Computed values

formula	symmetry	case	method	remark	result	experimental value
CoRh4	I4/m, no. 87	-	SevenNet-0 (machine-learned potential)	-	elastic stiffness constant C44 105.7 GPa; isotropic Poisson ratio (VRH) 0.377; isotropic aggregate V_P 5.425 km s⁻¹; aggregate shear-wave velocity V_S 2.412 km s⁻¹; θ_D from elastic constants 339.1 K	-
Mn4SSe2Te	I-42m, no. 121	-	PET-OMat-S (machine-learned potential)	not the ground state	elastic stiffness constant C44 21.91 GPa; isotropic Poisson ratio (VRH) 0.339; isotropic aggregate V_P 3.837 km s⁻¹; aggregate shear-wave velocity V_S 1.894 km s⁻¹; θ_D from elastic constants 212.5 K	-
CuO4Re	I41cd, no. 110	-	MACE-MPA-0+D3(BJ) (machine-learned potential)	-	elastic stiffness constant C44 12.47 GPa; isotropic Poisson ratio (VRH) 0.381; isotropic aggregate V_P 3.108 km s⁻¹; aggregate shear-wave velocity V_S 1.363 km s⁻¹; θ_D from elastic constants 185.2 K	-
Al3NP2	P3m1	-	PET-OMat-S (machine-learned potential)	-	elastic stiffness constant C44 42.87 GPa; isotropic Poisson ratio (VRH) 0.296; Vickers hardness predicted by an empirical model 6.803 GPa; isotropic aggregate V_P 7.840 km s⁻¹; aggregate shear-wave velocity V_S 4.223 km s⁻¹; θ_D from elastic constants 543.9 K	-
Hg3MgTe4	R3m, no. 160	-	DFT (LDA)	-	elastic stiffness constant C44 10.51 GPa; isotropic Poisson ratio (VRH) 0.379; isotropic aggregate V_P 3.074 km s⁻¹; aggregate shear-wave velocity V_S 1.358 km s⁻¹; θ_D from elastic constants 141.7 K	-
Ba6Mn2N6O	R-3, no. 148	-	PET-OMat-S (machine-learned potential)	-	elastic stiffness constant C44 23.03 GPa; isotropic Poisson ratio (VRH) 0.272; isotropic aggregate V_P 3.985 km s⁻¹; aggregate shear-wave velocity V_S 2.231 km s⁻¹; θ_D from elastic constants 265.4 K	-
HfIrSi	P-62m, no. 189	-	MACE-MPA-0 (machine-learned potential)	-	elastic stiffness constant C44 117.5 GPa; isotropic Poisson ratio (VRH) 0.303; isotropic aggregate V_P 5.139 km s⁻¹; aggregate shear-wave velocity V_S 2.730 km s⁻¹; θ_D from elastic constants 361.8 K	HfIrSi (orthorhombic Co2Si-type, Pnma): Debye temperature = 323 K (ceramic, calorimetric, low-temperature heat capacity)
C2Nb3P2Zr	P3m1, no. 156	-	MACE-MPA-0 (machine-learned potential)	-	elastic stiffness constant C44 151.0 GPa; isotropic Poisson ratio (VRH) 0.271; isotropic aggregate V_P 7.620 km s⁻¹; aggregate shear-wave velocity V_S 4.272 km s⁻¹; θ_D from elastic constants 585.7 K	-
LiOsSnTa	F-43m, no. 216	-	optB88-vdW	-	elastic stiffness constant C44 103.0 GPa; isotropic Poisson ratio (VRH) 0.308; isotropic aggregate V_P 4.664 km s⁻¹; aggregate shear-wave velocity V_S 2.457 km s⁻¹; θ_D from elastic constants 324.1 K	-
C3OZr4	R-3m, no. 166	-	SevenNet-0 (machine-learned potential)	-	elastic stiffness constant C44 101.0 GPa; isotropic Poisson ratio (VRH) 0.302; isotropic aggregate V_P 7.385 km s⁻¹; aggregate shear-wave velocity V_S 3.935 km s⁻¹; θ_D from elastic constants 557.7 K	-
Cd3Mg3S4Se2	P3m1, no. 156	-	PET-OMAD-S (machine-learned potential)	-	elastic stiffness constant C44 13.20 GPa; isotropic Poisson ratio (VRH) 0.372; isotropic aggregate V_P 4.361 km s⁻¹; aggregate shear-wave velocity V_S 1.968 km s⁻¹; θ_D from elastic constants 226.6 K	-
Li4Pt5	I4/mmm, no. 139	-	PET-OMat-S (machine-learned potential)	-	elastic stiffness constant C44 76.01 GPa; isotropic Poisson ratio (VRH) 0.316; isotropic aggregate V_P 3.724 km s⁻¹; aggregate shear-wave velocity V_S 1.930 km s⁻¹; θ_D from elastic constants 262.3 K	-
RbAgSiCl6	P312	-	SevenNet-0+D3(BJ) (machine-learned potential)	-	elastic stiffness constant C44 8.56 GPa; isotropic Poisson ratio (VRH) 0.391; isotropic aggregate V_P 2.770 km s⁻¹; aggregate shear-wave velocity V_S 1.171 km s⁻¹; θ_D from elastic constants 129.2 K	-
Cd5Mg2Te7	R3m, no. 160	-	MACE-MPA-0 (machine-learned potential)	-	elastic stiffness constant C44 10.06 GPa; isotropic Poisson ratio (VRH) 0.339; isotropic aggregate V_P 3.131 km s⁻¹; aggregate shear-wave velocity V_S 1.546 km s⁻¹; θ_D from elastic constants 156.2 K	-
GeSc2Se2Te2	R-3m	-	SevenNet-l3i5 (machine-learned potential)	-	elastic stiffness constant C44 3.09 GPa; isotropic Poisson ratio (VRH) 0.280; isotropic aggregate V_P 2.229 km s⁻¹; aggregate shear-wave velocity V_S 1.232 km s⁻¹; θ_D from elastic constants 131.9 K	-
Au3CuIn3Ni3	P3m1, no. 156	-	SevenNet-l3i5 (machine-learned potential)	-	elastic stiffness constant C44 22.34 GPa; isotropic Poisson ratio (VRH) 0.396; isotropic aggregate V_P 3.454 km s⁻¹; aggregate shear-wave velocity V_S 1.435 km s⁻¹; θ_D from elastic constants 186.0 K	-
CdMg3N2O	P4/mmm, no. 123	-	DFT (r2SCAN)	-	elastic stiffness constant C44 39.47 GPa; isotropic Poisson ratio (VRH) 0.283; isotropic aggregate V_P 6.704 km s⁻¹; aggregate shear-wave velocity V_S 3.688 km s⁻¹; θ_D from elastic constants 537.3 K	-
rock-salt AsIn	Fm-3m, no. 225	at 1 GPa	DFT (LDA)	-	elastic stiffness constant C44 19.93 GPa; isotropic Poisson ratio (VRH) 0.323; isotropic aggregate V_P 4.186 km s⁻¹; aggregate shear-wave velocity V_S 2.141 km s⁻¹; θ_D from elastic constants 256.5 K	AsIn (F-43m) at ambient pressure: Poisson's ratio = 0.28 (polycrystal), longitudinal speed of sound = 4.28 km/s, transverse speed of sound = 2.35 km/s; AsIn (zincblende, F-43m) at ambient pressure: Debye temperature = 251 K (calorimetric, low-temperature limit)
MnRu2Sb	Fm-3m, no. 225	-	HISS	-	elastic stiffness constant C44 134.1 GPa; largest local spin magnetic moment μ_spin 4.265 μ_B; isotropic Poisson ratio (VRH) 0.258; isotropic aggregate V_P 6.060 km s⁻¹; aggregate shear-wave velocity V_S 3.462 km s⁻¹; θ_D from elastic constants 466.7 K	ordered moment = 4.4 μB (for Mn, neutron diffraction)
Cd3HgSe4	R3m, no. 160	-	DFT (PBEsol)	-	elastic stiffness constant C44 13.04 GPa; isotropic Poisson ratio (VRH) 0.368; isotropic aggregate V_P 3.388 km s⁻¹; aggregate shear-wave velocity V_S 1.549 km s⁻¹; θ_D from elastic constants 170.6 K	-
CoLi3Ni12	P4/mmm, no. 123	-	PET-OMat-S (machine-learned potential)	-	elastic stiffness constant C44 109.1 GPa; isotropic Poisson ratio (VRH) 0.300; isotropic aggregate V_P 5.615 km s⁻¹; aggregate shear-wave velocity V_S 3.001 km s⁻¹; θ_D from elastic constants 452.2 K	-
Ir5Sn2	P4/mmm, no. 123	-	MACE-MPA-0 (machine-learned potential)	-	elastic stiffness constant C44 74.39 GPa; isotropic Poisson ratio (VRH) 0.352; isotropic aggregate V_P 4.056 km s⁻¹; aggregate shear-wave velocity V_S 1.939 km s⁻¹; θ_D from elastic constants 250.5 K	-
Pb11SiSn2	R3m, no. 160	-	PET-MAD-S 1.6 (machine-learned potential)	-	elastic stiffness constant C44 11.03 GPa; isotropic Poisson ratio (VRH) 0.338; isotropic aggregate V_P 2.550 km s⁻¹; aggregate shear-wave velocity V_S 1.263 km s⁻¹; θ_D from elastic constants 124.6 K	-
Hg6SSeTe4	P3m1, no. 156	-	MACE-MPA-0 (machine-learned potential)	-	elastic stiffness constant C44 11.29 GPa; isotropic Poisson ratio (VRH) 0.337; isotropic aggregate V_P 2.708 km s⁻¹; aggregate shear-wave velocity V_S 1.343 km s⁻¹; θ_D from elastic constants 138.0 K	-